Compound  Symmetry  Method  Volume [Å³ per atom]  experiment
TaNbN  P31m  r2SCAN  13  -
Zr2Nb3C2N3  Cm  PBEsol  11  -
GeSi$_3$C$_3$Sn  P3m1  PET-OMat-S (machine-learned potential)  14  -
Hf2CN  P4/mmm  WC  12  -
rhombohedral BN  -  rev-vdW-DF2  9  BN (F-43m): volume 5.91 Å³/atom (diffraction)
Ag$_2$AlInTe$_4$  C2  PBE  33  -
SnPbSi$_4$C$_5$Ge  Cm  PBEsol  14  -
wurtzite GaSb  P63mc  r2SCAN  29  -
ZrCl$_4$  P2/c  PET-MAD-S 1.6+D3(BJ) (machine-learned potential)  27  volume 27.82 Å³/atom (diffraction)
SnMoS$_4$  Cm  LDA  19  -
In$_4$As$_3$P  P$\bar{4}$3m  GFN1-xTB (tight binding)  28  -
Cd$_3$Zn$_3$S$_4$Se$_2$  P3m1  PBEsol  23  -
NbIrGe  Pnma  PET-OMAD-S (machine-learned potential)  15  volume 15.52 Å³/atom (diffraction)
alpha-Bi$_2$O$_3$  P2$_1$/c  MACE-MPA-0 (machine-learned potential)  17  volume 16.51 Å³/atom (diffraction)
Ta$_2$WSi$_6$  C222  MACE-MPA-0 (machine-learned potential)  14  -
Hf$_8$Zr$_4$Al$_3$Ga  Fmm2  PET-OMat-S (machine-learned potential)  21  -
ZrHf5C2N4  C2/m  PET-MAD-S 1.6 (machine-learned potential)  12  -
MgCdZn$_3$O$_5$  Cm  MACE-MPA-0 (machine-learned potential)  13  -
orthorhombic ZnSiN$_2$  Pna2$_1$  PBE  11  -
MgZnO2  P-4m2  PET-OMat-S (machine-learned potential)  12  -
CdMg3Te4  Pm  LDA  33  -
Y$_2$AlGaO$_6$  R$\bar{3}$  SevenNet-0 (machine-learned potential)  11  -
BaSrZrTiO$_6$  Pmm2  vdW-DF-C09  13  -
HfZrTi$_3$MoN$_6$  Cm  PBEsol  10  -
GeSnO4  Cmmm  PBE  11  -
wurtzite SiC  -  non-SCC DFTB (tight binding)  11  volume 10.34 Å³/atom (diffraction)
NbTa$_3$O$_8$  C2/m  MACE-MPA-0 (machine-learned potential)  12  -
Nb$_2$AlC MAX phase  -  PBE  15  -
Y$_4$O$_4$BrCl$_3$  I4mm  PBE  21  -
SnPbGe$_2$Si$_{16}$  Pm  MACE-MPA-0 (machine-learned potential)  22  -
Zr$_4$Co$_4$BiSb$_3$  P$\bar{4}$3m  PBE  19  -
GaPb$_2$Sn$_2$  P2/c  PET-OMat-S (machine-learned potential)  29  -